Crystal & Symmetry & Case & measured & Method & Remark & Result \\
\hline
orthorhombic ordered Hf0.5Zr0.5SiO4 & #71 & - & - & RPBE & - & computed lowest direct band-gap energy E_dir 1.515 eV \\
trigonal Mg4CdCoO6 & #164 & - & - & DFT (PBEsol) & - & density of states N(E) averaged over approximately E_F ± 0.4 eV 0.211 states/eV per atom; spin polarization near E_F -98.79 %; highest spin moment of any atom 2.555 μB \\
monoclinic ordered In0.5Ga0.25Al0.25N & #8 & ε_[100] = -2%, uniaxial & - & GFN1-xTB (tight binding) & - & volume per atom 15 A^3/atom \\
tetragonal TiNbO4 & #119 & +2.4% biaxial strain in (001), no Poisson relaxation & - & rSCAN & - & total magnetic moment per atom 0.1 μB per atom \\
orthorhombic AgBiNb2O6 & #25 & - & - & DFT (PBEsol) & doubtful: the gap is so narrow that the bands may be inverted & hole effective mass (harmonic mean over directions) 0.747 mₑ \\
ZnS & P3m1 & -3.6% uniaxial strain along [0001] & unstrained ZnS (phase not stated): hole mass = 0.57 m_e (average weighted mass) & revTPSS & - & hole effective mass (harmonic mean over directions) 0.400 mₑ \\
HgS & P3221 & - & volume = 23.55 Å³/atom (diffraction) & DFT (PBE) & doubtful & volume per atom 28 A^3/atom \\
FeRu3Zn2Pb2 & I4mm & - & - & DFT (PBE) & - & ρ 11.52 g/cm³; average nearest-neighbor distance ⟨d_NN⟩ 2.662 Å; lattice parameter along the a axis 4.587 Å; c-axis length 12.38 Å; average distance from the Pb site to its 8 nearest neighbors 2.881 Å \\
rhombohedral GeSb2S2Te2 & #160 & - & - & DFT-LDA & - & volume per atom 25 A^3/atom \\
RuMoN2 & P3m1 & - & - & DFT-LDA & - & density of states N(E) averaged over approximately E_F ± 0.2 eV 0.758 states/eV per atom; ⟨v_F⟩ 2.080 10⁵ m/s \\
monoclinic Pb3CGe2 & #8 & - & - & DFT (PBEsol) & - & ρ 8.024 g/cm³; average nearest-neighbor distance ⟨d_NN⟩ 2.477 Å; lattice parameter along the a axis 14.18 Å; length of lattice vector b 4.172 Å; c-axis length 12.10 Å; lattice angle β of the conventional cell 115.8 ° \\
tetragonal Hg3SeTe2 & #119 & - & - & DFT (PBEsol) & doubtful & c-axis length 19.00 Å \\
NbSe2 & - & sheet, under an in-plane biaxial strain of +0.75% & - & DFT (PBE) & without LO-TO splitting & top zone-centre optical mode 280 1/cm \\
orthorhombic ordered Sn0.5Ge0.5O2 & #65 & +2% equibiaxial strain in (001) & - & rigid-ion Morse (force field) & without LO-TO splitting & top zone-centre optical mode 872 1/cm \\
tetragonal FeCoNi2 & #119 & - & - & DFT (PBE) & - & Drude plasma energy ħω_p along the c axis 5.826 eV; directionally averaged resistivity–mean free path product 7.314 10⁻¹⁶ Ω m²; ρλ perpendicular to the c-axis 7.582 10⁻¹⁶ Ω m²; ρ × λ parallel to the c axis 6.832 10⁻¹⁶ Ω m² \\
tetragonal MnFeCo3Ni3 & #115 & - & - & DFT-LDA & - & density of states N(E) averaged over approximately E_F ± 0.2 eV 1.341 states/eV per atom; spin polarization near E_F 15.48 %; highest spin moment of any atom 2.405 μB \\
orthorhombic InB2Sb3 & #42 & - & - & DFT-LDA & - & volume per atom 21 A^3/atom \\
monoclinic Na2Cu2TeO6 & #12 & ε_[001] = +0.5%, uniaxial & - & DFT (PBEsol) & - & maximum first-shell bond length around copper 1.981 Å; mean ε_trans -0.063 % \\
Pb3Zr2TiO9 & Cm & +0.75% uniaxial strain along [001] & - & DFT (PBE) & - & strain energy per atom 0.314 meV atom⁻¹; uniaxial normal stress (compression negative) 0.994 GPa \\
rhombohedral TiMn2B6 & #166 & - & - & r2SCAN meta-GGA & doubtful: it includes the strain energy of another functional's geometry & formation enthalpy -0.5 eV/atom \\
orthorhombic NbW3S8 & #44 & -3% equibiaxial strain in (010) & - & rev-vdW-DF2 & - & volume per atom 17 A^3/atom \\
Sn2Sc2Se5 & Cm & - & - & PET-OMat-S (machine-learned potential) & - & formation enthalpy -1.1 eV/atom \\
cubic ScSe & #216 & - & - & DFT-LDA & doubtful: it includes the strain energy of another functional's geometry & formation enthalpy -1.3 eV/atom \\
Fe3Cu4In & Pmmm & - & - & MACE-MPA-0 (machine-learned potential) & - & volume per atom 13 A^3/atom \\
Y2Ge2S5 & - & sheet & - & r2SCAN meta-GGA & - & electron affinity (EA) 5.7 eV \\
monoclinic La3Al3N2O6 & #8 & ε_[010] = +3%, uniaxial & - & mBJ & - & computed bandgap 3.5 eV \\
bcc Fe & - & - & volume = 11.84 Å³/atom (diffraction) & DFT-LDA & - & volume per atom 11 A^3/atom \\
Ba2SnTiO6 & Pmm2 & - & - & DFT-LDA & - & computed bandgap 1.7 eV \\
CuZn3O4 & Amm2 & - & - & MACE-MPA-0 (machine-learned potential) & - & isotropic shear modulus μ (Hill approximation) 29.75 GPa; polycrystalline Young's modulus (Hill) 82.38 GPa; Hill-averaged Poisson ratio 0.385; longitudinal wave speed c_L in a polycrystal 5.402 km s⁻¹; transverse acoustic velocity v_T in polycrystalline form 2.338 km s⁻¹; Debye temperature from elastic constants 340.2 K \\
NbReSSe3 & P3m1 & - & - & r2SCAN meta-GGA & doubtful: it includes the strain energy of another functional's geometry & formation enthalpy -0.6 eV/atom \\
InGaNSb & P3m1 & - & - & PET-OMAD-S (machine-learned potential) & without LO-TO splitting & top zone-centre optical mode 523 1/cm \\
orthorhombic WNb6 & #69 & - & - & GFN1-xTB (tight binding) & - & volume per atom 19 A^3/atom \\